DFT results

Sr2PbSnO6 (C2/m) / MACE-MPA-0 (machine-learned potential) / Voigt–Reuss–Hill shear modulus 55.85 GPa / modulus of elasticity (Hill average) 146.1 GPa
VNbTe5 (Amm2) / DFT (PBE) / crystal density 5.283 g/cm3 / average nearest-neighbor distance 2.694 Å / unit-cell parameter a 5.436 Å / length of lattice vector b 5.365 Å / lattice parameter c 16.86 Å / mean bond length between the V site and its 6 nearest neighbours 2.741 Å
TiSiO4 (titanium orthosilicate) (Cmmm), +1% biaxial strain in the (001) plane, other dimensions held / DFT (PBE) / lowest optical-branch frequency at the BZ center (negative for an imaginary mode) -91.18 cm-1
hcp Nb (P63/mmc) / r2SCAN meta-GGA / DOS within ~0.2 eV of EF 1.267 states/eV per atom / mean magnitude of the group velocity on the Fermi surface 5.145 10⁵ m/s
ordered Ta0.5Nb0.5Ni3 (P4/mmm) / PET-OMat-S (machine-learned potential) / bulk elastic modulus 209 GPa
ordered Sc0.5Ga0.5N (R-3m) / DFT (PBE) / atomic volume 10.7 Å³/atom
TaVMoSi6 (P2), -2.4% biaxial strain in the (001) plane / DFT (PBE) / atomic volume 13.3 Å³/atom
FeNbO4 (iron(III) niobate) (Cmmm) / DFT (PBEsol) (remark: not the ground state) / atomic volume 11.0 Å³/atom [lab value: FeNbO4 (P2/c): volume = 10.82 Å³/atom (diffraction)]
h-BN (P63/mmc), +2% biaxial strain in the (0001) plane / HSE06@PBE / calculated band gap Eg 4.61 eV [lab value: unstrained BN (hexagonal, P63/mmc): band gap = 6.4 eV (approximate)]
Pd2InSb (Pmma) / PET-OMat-S (machine-learned potential) / enthalpy of formation -0.40 eV/atom
SbRuFe2O6 (R3) / SevenNet-l3i5 (machine-learned potential) / Voigt–Reuss–Hill shear modulus 54.33 GPa / modulus of elasticity (Hill average) 149.4 GPa / elastic stiffness coefficient c11 298.2 GPa / elastic stiffness coefficient c12 188.6 GPa / elastic stiffness coefficient c13 165.2 GPa / elastic stiffness coefficient c33 206.8 GPa
WNbGe2Si2 (Amm2) / PET-OMAD-S (machine-learned potential) / enthalpy of formation -0.34 eV/atom
YCrO3 (Pnma), +2% biaxial strain in the (100) plane / r2SCAN meta-GGA (remark: not the ground state; doubtful: the k-points may have missed a band edge, or a crossing of bands) / CBM effective mass 1.63 m₀
Mn4Se3Te (Cm), on the lattice of Zn4Se3Te / DFT (PBE) / DOS within ~0.2 eV of EF 0.675 states/eV per atom / spin polarisation in the vicinity of the Fermi level -51.30 % / largest local magnetic moment (spin contribution) 4.152 μB
GaBSb2 (P-4m2) / DFT (PBEsol) (remark: without LO-TO splitting) / maximum zone-center phonon frequency (no LO-TO splitting) 520 cm-1
Hf2ZrGeO8 (P2/m), -0.5% biaxial strain in the (001) plane / r2SCAN meta-GGA / atomic volume 11.7 Å³/atom